Calculated properties

cubic MgO2; DFT-PBEsol; lowest zone-centre optic mode frequency (negative when imaginary): 217.3 cm-1; average κL at 300 K: 35.49 W/m·K; mean κ_lat of the monoisotopic crystal at T = 300 K: 37.48 W/m·K
ZrRh3B in Pm-3m; GAM; lowest zone-centre optic mode frequency (negative when imaginary): 146.3 cm-1
Z phase (TaCrN), biaxially strained by -0.5% in the (100) plane; MACE-MPA-0 (machine-learned potential); lowest zone-centre optic mode frequency (negative when imaginary): 74.91 cm-1
BaPdAs2 in Cmcm; DFT-PBEsol; lowest zone-centre optic mode frequency (negative when imaginary): 68.19 cm-1
ZrRuSi2 in R-3m; DFT-HSE06; lowest zone-centre optic mode frequency (negative when imaginary): 137.9 cm-1
Sr2PtP in Amm2; PET-OMat-S (machine-learned potential); lowest zone-centre optic mode frequency (negative when imaginary): 63.23 cm-1
VSi2 in Fddd, biaxially strained by -0.5% in the (100) plane; DFT-r2SCAN; lowest zone-centre optic mode frequency (negative when imaginary): 208.1 cm-1
ZrGaAl2 in I4/mmm, under an applied pressure of 10 GPa; DFT-HSE06; lowest zone-centre optic mode frequency (negative when imaginary): 93.43 cm-1
Mg2Zn2S3Se in P3m1; DFT-PBEsol; lowest zone-centre optic mode frequency (negative when imaginary): 39.77 cm-1; average κL at 300 K: 10.19 W/m·K; κL perpendicular to c at 300 K: 11.91 W/m·K; phonon thermal conductivity along the c-axis at 300 K: 6.742 W/m·K; mean κ_lat of the monoisotopic crystal at T = 300 K: 10.67 W/m·K
GdFClI in R3m; HSE06+D3(BJ); lowest zone-centre optic mode frequency (negative when imaginary): 84.26 cm-1
BaAuIn3 in I4mm; DFT-PBEsol; lowest zone-centre optic mode frequency (negative when imaginary): 44.09 cm-1; basal-plane ρe-ph at 300 K: 16.03 μΩ cm; ρc (phonon-limited, 300 K): 22.45 μΩ cm; EPC constant λ: 0.413; electronic MFP λe (T = 300 K): 9.249 nm
orthorhombic tridymite (SiO2) in C222_1; DFT-PBEsol; lowest zone-centre optic mode frequency (negative when imaginary): 40.17 cm-1; relative permittivity εr (electronic contribution, averaged over directions): 2.227; isotropically averaged refractive index n(λ → ∞): 1.492; vs experimental value: SiO2 (phase not stated): electronic permittivity 2.3 (square of refractive index), refractive index 1.54 (powder, filler pigment)
TaAs2 in P6422; DFT-HSE06; lowest zone-centre optic mode frequency (negative when imaginary): 57.61 cm-1
RhZn2Al in I-4m2; PET-OMat-S (machine-learned potential); lowest zone-centre optic mode frequency (negative when imaginary): 113.3 cm-1
TaGaP in P4/nmm, cell parameters taken from TaSiP; DFT-r2SCAN; lowest zone-centre optic mode frequency (negative when imaginary): 96.86 cm-1
Mg2LaZn2 in I4/mmm, biaxially strained by -2% in the (110) plane; vdW-DF2 (remark: doubtful: the differences between the cells may be largely numerical noise or rounding); lowest zone-centre optic mode frequency (negative when imaginary): 97.21 cm-1
SrMgSn3 in I-4m2; DFT-r2SCAN; lowest zone-centre optic mode frequency (negative when imaginary): 48.31 cm-1
GeO2 in Ima2, +2% uniaxial strain parallel to [100]; DFT-r2SCAN; lowest zone-centre optic mode frequency (negative when imaginary): 79.66 cm-1; relative permittivity εr (electronic contribution, averaged over directions): 2.321; isotropically averaged refractive index n(λ → ∞): 1.523; vs experimental value: unstrained GeO2 (P42/mnm): electronic permittivity 4.1 (in the basal plane); unstrained GeO2 (phase not stated): refractive index 2.016 (at 589 nm, 6-coordinate polymorph)
Sr2N2H in C2/c; DFT-HSE06; lowest zone-centre optic mode frequency (negative when imaginary): 83.89 cm-1
HfCu3 in Pm-3m, cell parameters taken from VCu3; rVV10; lowest zone-centre optic mode frequency (negative when imaginary): 101.7 cm-1
KLi2P in R-3m; DFT-PBEsol; lowest zone-centre optic mode frequency (negative when imaginary): 73.98 cm-1
K2FCl in R-3m; DFT-PBEsol; lowest zone-centre optic mode frequency (negative when imaginary): 103.3 cm-1; relative permittivity εr (electronic contribution, averaged over directions): 2.267; isotropically averaged refractive index n(λ → ∞): 1.506; linear birefringence (e-ray index minus o-ray index): -0.003
GaAl3N3As in Pm; DFT-PBEsol; lowest zone-centre optic mode frequency (negative when imaginary): 83.88 cm-1
Sr3CaLi2 in P4/mmm; SevenNet-0 (machine-learned potential); lowest zone-centre optic mode frequency (negative when imaginary): 39.82 cm-1
Mn2GaB6 in R-3m, cell parameters taken from Al2GaB6; DFT-PBEsol; lowest zone-centre optic mode frequency (negative when imaginary): 100.4 cm-1
LaPd2Sn in R-3m; DFT-PBEsol; lowest zone-centre optic mode frequency (negative when imaginary): 56.11 cm-1
WPd2 in Immm, +3% biaxial strain in the (001) plane, other dimensions held; PET-MAD-S 1.6 (machine-learned potential); lowest zone-centre optic mode frequency (negative when imaginary): 96.18 cm-1
CaMg2S3 in P-3m1; DFT-r2SCAN; lowest zone-centre optic mode frequency (negative when imaginary): 129.8 cm-1; average κL at 300 K: 8.595 W/m·K; κL perpendicular to c at 300 K: 8.384 W/m·K; phonon thermal conductivity along the c-axis at 300 K: 9.016 W/m·K; mean κ_lat of the monoisotopic crystal at T = 300 K: 8.902 W/m·K
L12 Pd3Ag, biaxially strained by -0.75% in the (001) plane; MACE-MPA-0 (machine-learned potential); lowest zone-centre optic mode frequency (negative when imaginary): 121.0 cm-1
ordered Na0.5Li0.5BeSb in P-3m1; AM05; lowest zone-centre optic mode frequency (negative when imaginary): 47.68 cm-1
YVO4 in I4_1/amd; DFT-r2SCAN; lowest zone-centre optic mode frequency (negative when imaginary): 92.83 cm-1; average κL at 300 K: 9.042 W/m·K; κL perpendicular to c at 300 K: 7.948 W/m·K; phonon thermal conductivity along the c-axis at 300 K: 11.23 W/m·K; mean κ_lat of the monoisotopic crystal at T = 300 K: 9.052 W/m·K; vs experimental value: thermal conductivity 9.5 W/(m K) (single crystal, along c, undoped, approximate literature average), thermal conductivity 8.9 W/(m K) (in the basal plane, 295 K, quasi-one-dimensional flash method)
ordered Zn2Se0.5S0.5Po in I-4, +3% uniaxial strain parallel to [110]; DFT-PBEsol; lowest zone-centre optic mode frequency (negative when imaginary): 49.30 cm-1